DFT results

| crystal | space group | case | measured | method | calculated minimum direct band gap [eV] |
|---|---|---|---|---|---|
| Li2SrTa2O7 | I4/mmm | +2.4% biaxial strain in the (001) plane | Li2SrTa2O7 (Cmcm): optical gap = 3.9 eV (roughly, at an unstated temperature, by diffuse reflectance, on a powder) | HSE03 | 3.774 |